DFT results

Pt2Ge3 (Pnma), (210) slab, slab: large; r²SCAN; adsorption energy of O by r2SCAN: 0.09 eV; adsorption energy of CO by r2SCAN: -1.10 eV; adsorption energy of O less that of CO by r2SCAN: 1.198 eV
ScNb2Al4 (I4/mmm), (001) slab; r²SCAN; surface energy: 1.97 J/m²
YIn7N8 (Cm); r²SCAN; bulk modulus: 136 GPa
NaGdO2 (I41/amd), (001) surface; r²SCAN; surface energy: 0.79 J/m²
PbSn3 (P-4m2), (100) slab; r²SCAN+rVV10 (remark: perhaps lowered by a distortion); surface energy: 0.70 J/m²
Ag2ZrTe3 (C2/m), neutral Ag vacancy, Ag-rich; r²SCAN+rVV10; formation energy: 0.32 eV
SrAl12 (I4/mmm), (112) slab; r²SCAN; surface energy: 0.89 J/m²
Y5ZrN6 (C2/m); the RPA on formation and cohesion (on r²SCAN's orbitals) (remark: from hcp Zr); formation energy by the RPA: -1.92 eV per atom
VBe8Si7As12P4 (P1); r²SCAN; volume: 18.5 Å³ per atom
GdPdAl (Pnma), (210) slab; r²SCAN; surface energy: 1.24 J/m²
Zr4AuIn3 (P4/mmm), (111) slab; r²SCAN; work function: 3.81 eV
BaHf7IrO16 (P1); r²SCAN0; volume: 12.7 Å³ per atom
Pd7Se2 (P2_1/c); r²SCAN; volume: 15.8 Å³ per atom [measured: volume = 15.45 Å³/atom (diffraction)]
Bi8Al16PoSe31 (P1); HSEsol; net magnetic moment: 0.00 μB per atom
Zn2BeO3 (Imm2); r²SCAN+rVV10 (remark: or more); electrons' least distance to the next band, among the states near their edge: 5.00 eV; electrons' distance to the next band at their edge: 5.00 eV
MgSn(SO4)3 (R3c); r²SCANh; formation energy: -1.73 eV per atom
Zn7CoTa16N32 (P1); r²SCAN; volume: 11.9 Å³ per atom
FePt (R-3m); r²SCAN; shear modulus: 83 GPa; Young's modulus: 222 GPa [measured: FePt (P4/mmm): shear modulus = 90.5 GPa (293 K, electromagnetic acoustic resonance), Young's modulus = 237.2 GPa (293 K, electromagnetic acoustic resonance)]
BiAl(BO3)2 (C2); derived from HSE06, and from the study of self-trapping (r²SCAN+rVV10, with the carrier's self-interaction removed), with any spin-orbit correction; computed band gap, with any spin-orbit shift, less the depth of the self-trapped hole's level: 2.75 eV
YPtGa (Pnma), (210) slab; r²SCAN; work function: 3.58 eV
BaCrF5 (P2_12_12_1); HSE06; computed least direct gap: 5.87 eV; computed band gap with spin-orbit coupling: 5.85 eV
La16Ga16O47S (Imm2); HSE06; volume: 11.9 Å³ per atom
UCo2Si2 (C2/m); r²SCAN; density: 9.49 g/cm³; cohesive energy: 5.41 eV/atom; states at Fermi level: 0.582 per eV per atom
Cu2SnTe2Se (Imm2); RPBE (remark: +3.73 eV on another face); adsorption energy of OOH by RPBE: 4.173 eV